| Crystal | Symmetry | Method | Average volume per atom [Å3/atom] | experiment |
|---|---|---|---|---|
| rhombohedral La5Mg | R32 | r2SCAN | 34.8 | - |
| LiMn2C2 | I4/mmm | r2SCAN | 11.7 | - |
| tetragonal Fe5B2P | I4/mcm | PBE | 9.6 | volume = 9.70 Å³/atom (diffraction) |
| orthorhombic CsCu2I2Br | Cmcm | r2SCAN | 34.0 | - |
| orthorhombic ThScMn4 | Cmc21 | r2SCAN | 18.8 | - |
| K2S | P63/mmc | r2SCAN | 28.4 | K2S (Fm-3m): volume = 33.65 Å³/atom (diffraction) |
| trigonal BaMgZnN2 | P-3m1 | r2SCAN | 15.1 | - |
| monoclinic Hf4Ta2O13 | C2 | HSE06 | 10.6 | - |
| BaLa4PtSi4 | Cmcm | r2SCAN | 27.4 | - |
| tetragonal Sr2MnTaO6 | I4/m | r2SCAN | 12.5 | - |
| hexagonal NaRh2B2 | P6222 | r2SCAN | 13.9 | - |
| monoclinic NiOsO4 | P2/c | r2SCAN | 10.2 | - |